Calculated properties

monoclinic aluminum chloride [C2/m], 2D sheet, layer count 4 by PBE+D3(BJ) -> ionization energy 7.8 eV
Ag2PdO2 [Immm] by GGA-PBE -> volume 14 Å³/atom; vs observed: volume 13.56 Å³/atom (diffraction)
ceria (CeO2) [Fm-3m] by GGA-PBE -> calculated smallest direct gap 2.111 eV; vs observed: smallest direct gap 3.37 eV (fluorite, powder, diffuse reflectance)
rhombohedral NaLiNb₂O₆ [R3] by PBEsol0 -> calculated widest gap near the Fermi level 6.326 eV, calculated gap between filled and empty levels 6.326 eV
trigonal CdHg₂S₃ [P3m1], substitutional lithium on the cadmium site (Li_Cd), substituted fraction x = 1/4 by GGA-PBE -> lattice constant a 4.201 Å, lattice constant c 10.25 Å, mean distance from the doped site to its 4 nearest neighbours 2.460 Å, change in volume per atom -2.359 %
monoclinic PbMnCl₂I₂ [P2/m], 2D sheet, layer count 2 by PBE+D3(BJ) -> ionization energy 5.9 eV
AgCuAl [I4mm] by GGA-PBE -> lattice constant a 3.156 Å, lattice constant c 8.908 Å, density 7.425 g/cm³, mean distance to the nearest neighbour 2.622 Å, shortest distance between two atoms 2.560 Å
B2 AlRu [Pm-3m], (110) surface, 8.4 Å film by BLYP (remark: doubtful: it includes the strain energy of another functional's geometry) -> surface energy 1.5 J/m2
rhombohedral copper gallium telluride [R3m], substitutional magnesium on the copper site (Mg_Cu), substituted fraction x = 1/7 by GGA-PBE -> density of states within about 0.4 eV of the Fermi level 0.209 states/eV per atom
FeNiB2 [Pmn21], (100) surface, 7.7 Å film by GGA-PBE (remark: doubtful) -> density of states within about 0.2 eV of the Fermi level 0.559 states/eV per atom
2H-PbI2 [P-3m1], sheet, 2 layers by PBE+D3(BJ) -> cleavage energy 0.2 J/m2
rhombohedral ZrNbC₂ [R3̄m], substitutional titanium on the niobium site (Ti_Nb), substituted fraction x = 1/7 by MACE-MPA-0 (machine-learned potential) -> substitution energy -0.4 eV